BaPbW2O6 (space group Fm-3m)
functional: DFT-HSE06
volume: 12.9 Å³ per atom

AgHfVO5 (space group C2/c)
functional: DFT-HSE06
volume: 14.5 Å³ per atom

zinc-blende BP (space group F-43m), -2.4% uniaxial strain along [001]
functional: GFN1-xTB (tight binding)
volume: 11.8 Å³ per atom
observed: unstrained BP (F-43m): volume = 11.77 Å³/atom (diffraction)

Ce3 Na1 Rb2 S6 (space group #12)
functional: DFT-r2SCAN
volume: 28.8 Å³ per atom

Al6 P1 Sb5 (space group #156)
functional: DFT-r2SCAN
volume: 27.9 Å³ per atom

Al3 As1 Ga5 Sb7 (space group #6)
functional: PET-OMAD-S (machine-learned potential)
volume: 28.0 Å³ per atom

Cu3 Ge1 (space group #139)
functional: vdW-DF-cx
volume: 12.4 Å³ per atom

Cd3 Mg1 S1 Te3 (space group #160)
functional: r2SCAN+D4
volume: 31.9 Å³ per atom

Ir2 Mg4 Sc3 Y1 (space group #38)
functional: DFT-HSE06
volume: 21.6 Å³ per atom

Pt2 S6 V1 (space group #12)
functional: HSE06+D3(BJ)
volume: 18.3 Å³ per atom

MgZn2SSe2 (space group Immm)
functional: DFT-HSE06
volume: 18.5 Å³ per atom

Ca1 O2 S2 Sr3 (space group #65)
functional: MS-PBEl
volume: 22.9 Å³ per atom

SrAlPdGe2 (space group I-4m2)
functional: DFT-HSE06
volume: 19.8 Å³ per atom

TaNbPt2Pd8 (space group C2/m), +4.5% uniaxial strain along [100]
functional: CHGNet 0.3.0 (machine-learned potential)
volume: 15.7 Å³ per atom

Sn2STe3 (space group P-3m1)
functional: optPBE-vdW
volume: 31.7 Å³ per atom

Pd1 Ta5 (space group #65)
functional: DFT-r2SCAN
volume: 17.4 Å³ per atom

ordered Mg₀.₅Hg₀.₅Se (space group #156)
functional: DFT-PBEsol
volume: 27.5 Å³ per atom

Au1 Mn1 Pt1 Rh1 (space group #47)
functional: DFT-r2SCAN
volume: 15.2 Å³ per atom

C1 O1 Ti2 (space group #160)
functional: DFT-PBEsol
volume: 9.8 Å³ per atom

Ag5 Ga1 Zr1 (space group #123)
functional: SCAN+rVV10
volume: 18.5 Å³ per atom

Ba2PbSrO4 (space group Cmmm)
functional: DFT-r2SCAN
volume: 19.4 Å³ per atom

Mo2 Nb3 Rh1 (space group #123)
functional: DFT-PBEsol
volume: 16.1 Å³ per atom

ScZrN (space group P3m1)
functional: optB88-vdW
volume: 16.2 Å³ per atom

ordered In₀.₂₅Al₀.₇₅As (space group #156)
functional: AM05
volume: 24.3 Å³ per atom